Simulation summary

NiFe5 [P2/m] by DFT (LDA) => density of states within about 0.2 eV of the Fermi level 0.935 states/eV per atom, spin polarisation near the Fermi level -57.56 %, largest spin moment on one atom 2.650 μB
GaAl4P5 [I-4, no. 82], +1% biaxial (110) strain at constant perpendicular cell length by DFT (r2SCAN) => energy relative to the unstrained cell 2.688 meV/atom, mean in-plane stress, positive in tension 2.058 GPa
MgGe2S2Se [Immm] by mTASK => hole mass (harmonic mean over directions) 0.214 m_e
Na2CdGeSe3S [Cm, no. 8] by DFT (LDA) (remark: doubtful: it includes the strain energy of another functional's geometry) => energy of formation -0.72 eV/atom
Pb3Ta2O8 [R-3m, no. 166], using the Ba3Ta2O8 cell parameters by MACE-MPA-0 (machine-learned potential) (remark: without LO-TO splitting) => top optical phonon 837 cm-1
KLuSe2 [P-3m1, no. 164] by hybrid DFT (HSE06) => calculated band gap 2.95 eV
TaNb2N5 [Cmc2_1, no. 36] by DFT (PBEsol) => hole mass (harmonic mean over directions) 0.536 m_e, shear modulus (Hill average) 93.75 GPa, Young's modulus (Hill average) 249.0 GPa, highest zone-centre vibration of the computed cell 846.3 cm⁻¹, energy of mixing from Ta3N5 and Nb3N5 in the Cmcm structure 1.909 meV/atom, Poisson's ratio (Hill average) 0.328
HfWN [P31m, no. 157] by DFT (r2SCAN) => resistivity from phonons at 300 K (in the basal plane) 55.78 μΩ cm, resistivity from phonons at 300 K (along c) 25.58 μΩ cm, electron-phonon coupling constant λ 0.406, electrons' mean free path at 300 K 5.153 nm
monoclinic gallium monotelluride [C2/m, no. 12], +4.5% [010] uniaxial strain by HSEsol => calculated smallest direct gap 1.209 eV; vs experimental value: unstrained GaTe (C2/m): band gap = 1.66 eV (298 K)
TiNiPtAl [F-43m], at 8 GPa by optB88-vdW => volume 13.6 Å³/atom
Sc2MnAuC [P4/mmm, no. 123], at p = 6 GPa by DFT (PBEsol) (remark: not the ground state; without LO-TO splitting) => top optical phonon 819 cm-1
LuCoPO [P4/nmm, no. 129], +1.5% biaxial strain parallel to (001) by r2SCAN+rVV10 => net moment 0.13 μB/atom
RbNaTe [P4/nmm, no. 129] by GW (G₀W₀@r2SCAN) => calculated band gap 3.62 eV
digallium trisulfide [Imm2, no. 44] by DFT (PBEsol) => volume 21.2 Å³/atom; vs experimental value: Ga2S3 (Cc): volume = 21.34 Å³/atom (294 K, diffraction)
ZrIrAgIn [F-43m, no. 216] by MACE-MPA-0 (machine-learned potential) => lowest optical phonon at the zone centre (negative if imaginary) 60.74 cm⁻¹
Ta2V2WMn [P4mm, no. 99] by r2SCAN+rVV10 => volume 14.7 Å³/atom
Ta3NbAsP3 [Cm, no. 8] by SOGGA => calculated band gap 0.00 eV
scrutinyite (plumbic oxide), +1% [100] uniaxial strain by DFT (r2SCAN) => volume 13.7 Å³/atom; vs experimental value: unstrained PbO2 (Pbcn): volume = 13.49 Å³/atom (diffraction)
FeCo3Pt2 [P2/m, no. 10] by DFT (r2SCAN) => lowest optical phonon at the zone centre (negative if imaginary) 73.30 cm⁻¹
cobalt digermanide [Cmce, no. 64], +1.5% biaxial (001) strain at constant perpendicular cell length by DFT (PBEsol) => density of states within about 0.4 eV of the Fermi level 0.481 states/eV per atom, energy relative to the unstrained cell 6.513 meV/atom, mean in-plane stress, positive in tension 4.777 GPa
ZnCd3O8 [R-3, no. 148] by DFT (PBEsol) => mean electronic relative permittivity 4.518, long-wavelength refractive index (mean over directions) 2.126
wurtzite aluminium nitride [P6_3mc, no. 186], -1.2% biaxial strain parallel to (10-10) by DFT (PBEsol) => volume 10.3 Å³/atom; vs experimental value: unstrained AlN (P63mc): volume = 10.43 Å³/atom (diffraction)
Mo2Si [I4/mcm, no. 140] by DFT (LDA) (remark: without LO-TO splitting) => top optical phonon 495 cm-1
CaCuTeF [P4/nmm], -0.75% biaxial strain in the (001) plane by PBEsol+SOC => lowest optical phonon at the zone centre (negative if imaginary) 46.39 cm⁻¹